DFT results

A Sr substitutional on Yb in Ga4YbMg (P-6m2) (1/6 substitution) was studied in DFT (r2SCAN) (remark: doubtful), where its D(E) averaged from about 0.4 eV below to about 0.4 eV above EF equals 0.930 states/eV per atom.

Neutral interstitial O in potassium silver carbonate (Pcca) (24-atom supercell, elemental reference states) was studied in rSCAN (remark: doubtful: it includes the strain energy of another functional's geometry), where its defect formation energy equals 1.7 eV.

A (110)-oriented surface of Mo5WTa4 (P4/mmm) (9.0 Å thick) was studied in DFT (PBEsol), where its workfunction equals 4.7 eV.

Within DFT (PBEsol), ErRu2Si2 (I4/mmm) is found to have an atomic volume of 16 Å³ per atom. In the lab, it shows a volume of 15.91 Å³/atom (diffraction).

Cd substituting for Al in PtAuAl4 (P4/mmm) (1 in 16) was studied in DFT (r2SCAN), where its unit-cell parameter a equals 4.225 Å, its c-axis lattice parameter equals 6.022 Å, its average of the 10 shortest interatomic distances from the doping site equals 2.887 Å and its relative variation of the volume per atom equals 1.699 %.

Within DFT-LDA, Ge substituting for O in rutile VO2 (P42/mnm) (1 in 16) (remark: doubtful: it includes the strain energy of another functional's geometry) is found to have a ΔE_sub of 5.8 eV.

CaYIr (F-43m) was studied in PET-MAD-S 1.6+D3(BJ) (machine-learned potential), where its minimum optical phonon frequency ω_min at the Γ point (imaginary modes negative) equals 134.5 1/cm.

SnSi6Ge5 (P1) was studied in MACE-MPA-0 (machine-learned potential), where its speed of sound (shear waves, polycrystal) equals 2.659 km s⁻¹ and its Debye temperature (elastic) equals 320.6 K.

A (100)-oriented surface of Al2Ga3As2Sb3 (I-4m2) (4.2 Å thick) was studied in PBEsol+D3(BJ) (remark: doubtful: it includes the strain energy of another functional's geometry), where its surface energy per unit area equals 0.8 J/m2.

A (11-20)-oriented surface of Hf4C3 (R-3m) (8.2 Å thick) was studied in DFT (PBEsol), where its surface energy per unit area equals 3.2 J/m2.

In3AgAuPtY3 (P3) was studied in optPBE-vdW, where its D(E) averaged from about 0.4 eV below to about 0.4 eV above EF equals 0.445 states/eV per atom.

Within DFT (r2SCAN), a (100)-oriented surface of CrB-type GaSc (7.9 Å thick) is found to have a workfunction of 3.6 eV.

A W substitutional on Zr in ZrY3O (R-3m) (1/7 substitution) was studied in r²SCAN-L (remark: doubtful: it includes the strain energy of another functional's geometry), where its ΔE_sub equals 1.2 eV.

Zn6HfSc2 (P6/mmm) was studied in PET-OMAD-S (machine-learned potential), where its minimum optical phonon frequency ω_min at the Γ point (imaginary modes negative) equals 91.96 1/cm.

A (10-11)-oriented surface of Ba2SeH2 (P-3m1) (10.4 Å thick) was studied in HISS, where its CBM depth below vacuum equals 0.6 eV.

Within DFT (r2SCAN), a Ge substitutional on Al (4-fold site) in Al3ZnAg4La2 (C222) (1/9 substitution) is found to have a ΔE_sub of -0.2 eV.

Within r²SCAN+rVV10, a sheet of MnCa2I6 (R-3) (2-layer slab) is found to have a magnetization M of 0.6 Bohr magnetons per atom.

BiSb5Te8 (Immm) was studied in hybrid DFT (HSE06), where its D(E) averaged from about 0.4 eV below to about 0.4 eV above EF equals 0.332 states/eV per atom and its enthalpy of mixing ΔH_mix from the Cmmm end members Bi3Te4 and Sb3Te4 equals -3.989 meV/atom.

Within DFT (PBEsol), a neutral Ag vacancy (site 1 of 2) in CuAg3Pd12 (P4/mmm) (32-atom simulation cell) is found to have a D(E) averaged from about 0.4 eV below to about 0.4 eV above EF of 1.010 states/eV per atom.

Within hybrid DFT (HSE06), a neutral In-on-Sn antisite in In9GaSn2 (P4/mmm) (24-atom cell) is found to have a D(E) averaged from about 0.4 eV below to about 0.4 eV above EF of 0.434 states/eV per atom.

A Re substitutional on Ta in alpha-tantalum hemicarbide (1/18 substitution) was studied in AM05, where its D(E) averaged from about 0.4 eV below to about 0.4 eV above EF equals 0.316 states/eV per atom.

Within DFT (PBEsol), Mo8VTaSi6 (C2) is found to have a D(E) averaged from about 0.4 eV below to about 0.4 eV above EF of 0.631 states/eV per atom.

Pt3Sn (P63/mmc) was studied in hybrid DFT (HSE06), where its calculated bandgap equals 0.0 eV.

S substituting for Se in YBiSe (P4/nmm) (25% S) was studied in hybrid DFT (HSE06) (remark: doubtful: the k-mesh, or the interpolation on it, may be too coarse), where its D(E) averaged from about 0.4 eV below to about 0.4 eV above EF equals 0.056 states/eV per atom.

A neutral Zr vacancy in ZrPt5As (P4/mmm) (28-atom cell, from the pure elements) was studied in DFT (PBEsol), where its defect formation energy equals 4.0 eV.

Within PBEsol+DMFT, a (100) film of NiPt2Fe (thickness of about 9 Å, with substitution of the outermost Fe by Mn) is found to have a largest paramagnetic-state d-shell local moment at long times of 4.100 Bohr magnetons and an instantaneous d-shell moment (maximum over sites) of 4.178 Bohr magnetons.

A neutral B-on-Rh antisite in Rh2LaB2N (I4/mmm) (30-atom simulation cell) was studied in hybrid DFT (HSE06), where its D(E) averaged from about 0.4 eV below to about 0.4 eV above EF equals 0.192 states/eV per atom.

Within DFT (r2SCAN), a (10-10)-oriented surface of AgMg3Ca2 (P6_3/mmc) (5.3 Å thick) is found to have a surface energy per unit area of 0.7 J/m2.

Ga2Mo2C (P6_3/mmc) was studied in BEEF-vdW, where its D(E) averaged from about 0.4 eV below to about 0.4 eV above EF equals 0.438 states/eV per atom.

Within hybrid DFT (HSE06), Cu4Si2Te5Se (P1) is found to have a calculated bandgap of 0.9 eV.

A S substitutional on O in tetragonal Rh2CuO4 (1/16 substitution) was studied in hybrid DFT (HSE06), where its D(E) averaged from about 0.4 eV below to about 0.4 eV above EF equals 0.029 states/eV per atom, its spin polarization near EF equals -41.06 %, its net spin magnetisation per cell equals 4 Bohr magnetons and its largest on-site spin moment equals 0.729 Bohr magnetons.

The neutral O interstitial in Ge3Si7C2 (P3m1) (36-atom simulation cell) was studied in GFN1-xTB (tight binding) (remark: doubtful: the cells may differ in a second way, such as a distortion that only some of them made, so their differences needn't come from the stated change), where its D(E) averaged from about 0.4 eV below to about 0.4 eV above EF equals 0.154 states/eV per atom.